MnP-type NiSi (Pnma) by optB88-vdW (remark: doubtful) => density of states N(E) averaged over approximately EF ± 0.2 eV 0.259 states/eV per atom
SnLi2SSe2 (Imm2, orthorhombic) by DFT-r2SCAN (remark: doubtful) => CBM effective mass 0.33 m_0
Ru2W (P6_3/mmc, hexagonal) by DFT-r2SCAN => phonon-limited basal-plane resistivity at 300 K 17.14 micro-ohm cm, phonon resistivity ρph parallel to c at T = 300 K 23.20 micro-ohm cm, EPC constant λ 0.762, electron MFP at 300 K 4.020 nm
Al7CuCa2 (P4mm, tetragonal) by PET-OMAD-S (machine-learned potential) => elastic stiffness coefficient c44 35.92 GPa, isotropic Poisson ratio (VRH) 0.264, longitudinal sound speed in the polycrystalline material 6.136 km/s, isotropic aggregate VS 3.475 km/s, θD^el 427.0 K
Ni2YCa (P4/mmm, tetragonal) by DFT-HSE06 => lowest zone-centre optic mode frequency (negative when imaginary) 82.94 1/cm
CoFe4Cr (F-43m, cubic) by HSEsol => net spin moment 2.76 Bohr magnetons per atom
Rb2MnF4 (I4/mmm) by rMS-RPBEl (remark: not the ground state) => net spin moment 0.71 Bohr magnetons per atom
AlWO4 (Cmmm, orthorhombic), -3% [001] uniaxial strain by DFT-r2SCAN => cell volume per atom 9.8 Å³ per atom [observed: unstrained AlWO4 (C2/m): volume 9.78 Å³/atom (diffraction)]
ZnMg3Cd2Se6 (P1, triclinic) by DFT-r2SCAN => cell volume per atom 26.5 Å³ per atom
Al3VZr2 (R-3m, rhombohedral), +1.2% [0001] uniaxial strain by DFT-HSE06 => lowest zone-centre optic mode frequency (negative when imaginary) 138.2 1/cm
InLa2S4Cl (C2/m, monoclinic) by r2SCAN+D3(BJ)-ATM => average electronic part of the relative permittivity 6.825, n∞ (orientational average) 2.613
Zn2SSe (P3m1), +0.5% biaxial strain in the (0001) plane by DD-RSH-CAM => calculated energy gap 3.13 eV
NbS2F2 (P-1, triclinic) by HSE06+D3(BJ) (remark: without LO-TO splitting) => ω_max(Γ) 615 1/cm
wurtzite InAs (P6_3mc, hexagonal), -0.8% [0001] uniaxial strain by vdW-DF2 => lowest zone-centre optic mode frequency (negative when imaginary) 36.93 1/cm
CuNiTe (F-43m, cubic), (001) in-plane biaxial strain of -1% by HISS+SOC => cell volume per atom 16.2 Å³ per atom
CaBa2H6 (Fm-3m, cubic) by DFT-PBEsol => enthalpy of formation -0.39 eV atom⁻¹